Calculated properties

- YAlO3 [R-3c], +3% biaxial strain in the (0001) plane: r2SCAN calculated min. direct gap 5.165 eV
- β-SbO$_{2}$ [C2/c]: SCAN calculated min. direct gap 2.732 eV; vs experiment: SbO2 (Pna21): band gap 3.26 eV (powder, UV-vis absorption at room temperature)
- TiTeSe [P3m1], fixed PdTeSe cell: WC Fermi-surface average of v$_{F}$ 2.237 10⁵ m/s
- Li$_{3}$N [P6/mmm], +1% (0001) biaxial strain: r2SCAN calculated electronic band gap 1.5 eV; vs experiment: unstrained Li3N (hexagonal alpha-Li3N, P6/mmm): band gap 2.18 eV (single crystal, optical measurement)
- SrSnNb$_{2}$O$_{6}$ [P4/mmm]: MACE-MPA-0 (machine-learned potential) (remark: without LO-TO splitting) maximum zone-center phonon frequency (no LO-TO splitting) 593 cm⁻¹
- rutile SnO$_{2}$, uniaxial [001] strain of +1.5%, laterally clamped: rigid-ion Morse (force field) (remark: without LO-TO splitting) maximum zone-center phonon frequency (no LO-TO splitting) 843 cm⁻¹; vs experiment: unstrained SnO2 (rutile, P42/mnm): highest zone-centre phonon 777 cm⁻¹ (single crystal, B2g mode)
- Ti$_{2}$CGe MAX phase, -1.5% [0001] uniaxial strain: PBEsol E$_{strain}$ 2.765 meV/atom, uniaxial stress (+ tensile, − compressive) -3.976 GPa
- Pb₄SSeTe₂ [Pmm2], under biaxial strain of +1.6% in the (010) plane: PBE harmonic mean of the directional hole effective masses 0.135 m_0, E$_{strain}$ 4.822 meV/atom, average of the two in-plane principal stresses (tension taken as positive) 1.398 GPa
- GeBiSbTe₄, two-dimensional structure, +2% in-plane uniaxial strain perpendicular to the shortest lattice vector: PBE E$_{vac}$ − E$_{CBM}$ 4.3 eV
- Sr2NbTiO6 [P4/mmm], +3% biaxial strain in the (110) plane: PET-OMAD-S (machine-learned potential) mean atomic volume 13 Å³/atom
- Al$_{2}$PAs [P3m1], +2.4% (0001) biaxial strain: PBE ε(0) 11
- BaSrTi$_{2}$O$_{6}$ [Fm-3m], +1% (110) biaxial strain: rigid-ion Morse (force field) E$_{strain}$ 2.655 meV/atom, average of the two in-plane principal stresses (tension taken as positive) 3.364 GPa
- NiFe [Pm-3m]: WC magnetic moment 1.7 μ_B/atom; vs experiment: NiFe (alloy, Fm-3m): saturation moment per atom 1.64 μB (magnetic induction)
- CuIn$_{2}$Te$_{4}$ [I-4]: PBE+rVV10L density of states N(E) averaged over approximately E$_{F}$ ± 0.2 eV 0.514 states/eV per atom
- MgZn3O4 [Cm]: PBEsol distance from magnesium to the closest atom in its first coordination shell 1.960 Å, longest Mg–neighbour distance in the first coordination sphere 1.977 Å
- LuVHg [Fmm2], -2% (010) biaxial strain: PBEsol magnetic moment 0.0 μ_B/atom